Simulation summary

1. PtCoSi2 (Pmn21): SevenNet-l3i5 (machine-learned potential) average volume per atom 13.5 Å³/atom
2. GaRuSr2 (R3m), -0.75% (0001) biaxial strain: MS-PBEl average volume per atom 33.1 Å³/atom
3. TiTa2SiC4 (P3m1): vdW-DF3-opt1 average volume per atom 12.9 Å³/atom
4. W (Pm-3n): DFT-LDA average volume per atom 15.6 Å³/atom; vs lab value: volume = 16.42 Å³/atom (diffraction)
5. Rb4ZnP2 (R-3m): BEEF-vdW average volume per atom 40.4 Å³/atom
6. ZnCu2Sc3 (P4/mmm), uniaxial strain ∥ [110]: -1%: GGA-PBEsol average volume per atom 16.9 Å³/atom
7. Nb3HfSe6 (R-3): r2SCAN meta-GGA average volume per atom 24.2 Å³/atom
8. BaCN2 (R-3m), +0.5% (0001) biaxial strain: HSE06 hybrid DFT average volume per atom 20.5 Å³/atom
9. SrS2 (Immm): HSE06 hybrid DFT average volume per atom 26.7 Å³/atom
10. Ca3Sr2Ba (P4/mmm): optB88-vdW average volume per atom 45.3 Å³/atom
11. Ga6N2P3As (P3m1), +1% (0001) biaxial strain: r2SCAN+rVV10+SOC average volume per atom 17.7 Å³/atom
12. SnC (P42/mnm): GGA-PBEsol average volume per atom 16.7 Å³/atom
13. antimonselite (Sb2Se3), -3% (010) biaxial strain: HSE06+D3 average volume per atom 26.3 Å³/atom; vs lab value: unstrained Sb2Se3 (Pnma): volume = 26.92 Å³/atom (diffraction)
14. Mg3CdAt8 (I-42m): DFT-LDA average volume per atom 41.2 Å³/atom
15. RhAsO4 (Cmmm): HSE06 hybrid DFT average volume per atom 9.7 Å³/atom
16. PdVTi2 (P42/mmc): OFR2 average volume per atom 14.9 Å³/atom
17. tetragonal PdBi2: PET-OMAD-S (machine-learned potential) average volume per atom 24.0 Å³/atom; vs lab value: volume = 24.46 Å³/atom (diffraction)
18. ordered Cu2Sn0.5Ge0.5S3 (Cm), +3% (100) biaxial strain: HSE06 hybrid DFT average volume per atom 20.3 Å³/atom
19. WZnO4 (P2/c), uniaxial strain ∥ [010]: -2%: r2SCAN+SOC average volume per atom 10.9 Å³/atom; vs lab value: unstrained WZnO4 (P2/c): volume = 11.07 Å³/atom (293 K, diffraction)
20. TlAgI2 (I4/mcm), under an applied pressure of 2 GPa: r2SCAN meta-GGA average volume per atom 31.8 Å³/atom; vs lab value: TlAgI2 (I4/mcm) at ambient pressure: volume = 33.30 Å³/atom (diffraction)
21. Zr6Al2GaC3 (C2/m), -1% biaxial strain in the (001) plane: r2SCAN+SOC average volume per atom 16.9 Å³/atom
22. NbTe (P-6m2): r2SCAN+SOC average volume per atom 21.7 Å³/atom
23. NiAs-type BaO, uniaxial strain ∥ [1-100]: +1.2%: r2SCAN meta-GGA average volume per atom 20.6 Å³/atom
24. Si2CGe (Fmm2): HSE12s average volume per atom 16.2 Å³/atom